Simulation summary

Crystal	Symmetry	measured	Method	Mean atomic volume [Å³/atom]
Ni2SiO5	P-1	-	r2SCAN+U	11
NiTiGeO5	P-1, no. 2	-	r2SCAN+U	10
Sr3ScAs3	Cmcm, no. 63	-	r2SCAN meta-GGA	30
Mn3FeB2	Fmm2, no. 42	-	r2SCAN meta-GGA	10
MgTeO3	P-31c	-	r2SCAN+rVV10	15
MnFeSnSe3	Pm, no. 6	-	r2SCAN+rVV10	23
LaYIn4	Imm2, no. 44	-	r2SCAN meta-GGA	27
CuTiS2	P2/m, no. 10	-	r2SCAN+rVV10	16
BaNiTiO4	P1, no. 1	-	r2SCAN+U	12
CaZnUO5	P2_1/c, no. 14	-	r2SCAN meta-GGA	14
YMo2Mn	P-1, no. 2	-	r2SCAN meta-GGA	19
Y2Cu5Bi	Imm2, no. 44	-	r2SCAN meta-GGA	19
ScAlP2	P4/nmm	-	r2SCAN+rVV10	20
dry ice (CO2)	-	volume 14.82 Å³/atom (150 K, diffraction)	r2SCAN meta-GGA	14
RbAuCl3	I4/mmm, no. 139	-	HSEsol	29
Hf2TeO6	P2_1/c, no. 14	-	r2SCAN+rVV10	12
Mn4Ga3Ge	P4/mmm, no. 123	-	r2SCAN meta-GGA	14
NaSr3Ti2V2N8	P4mm, no. 99	-	r2SCAN meta-GGA	14
CuAl3O6	Pc	-	r2SCAN meta-GGA	9
Na3VH6	P2_1/c, no. 14	-	r2SCAN+rVV10	12
Sn2Ge	Pnma	-	r2SCAN meta-GGA	31
Sc3HfH8	R-3m, no. 166	-	r2SCAN meta-GGA	9
Na2Hg2Te3	R-3m, no. 166	-	optB86b-vdW	31
ScMoSbO6	P-1, no. 2	-	r2SCAN+rVV10	13